Computed values

Within r2SCAN, Hf$_{2}$Zr$_{3}$Ir$_{3}$H (space group P6$_{3}$/mcm, no. 193) is found to have a volume of 17 Å³ per atom. SnI$_{3}$Cl$_{3}$ (space group P$\bar{1}$, no. 2) was studied in r2SCAN+rVV10, where its volume equals 37 Å³ per atom. Ba$_{2}$CuSbF$_{2}$ (space group P6$_{3}$/mmc, no. 194) was studied in r2SCAN, where its volume equals 25 Å³ per atom. Within r2SCAN, Y$_{2}$MgNi$_{2}$ (space group P4/mbm, no. 127) is found to have a volume of 20 Å³ per atom. Within r2SCAN, Sr$_{2}$H$_{3}$I (space group P$\bar{3}$m1, no. 164) is found to have a volume of 20 Å³ per atom. Within r2SCAN, BaAg4Sb2 (space group R-3m) is found to have a volume of 25 Å³ per atom. Within r2SCAN, SrAg$_{2}$ (space group Fd$\bar{3}$m, no. 227) is found to have a volume of 24 Å³ per atom. Measurements on SrAg2 (Imma) find a volume of 25.57 Å³/atom (diffraction). Na$_{2}$ThTi$_{3}$O$_{9}$ (space group P2$_{1}$/c, no. 14) was studied in r2SCAN, where its volume equals 11 Å³ per atom.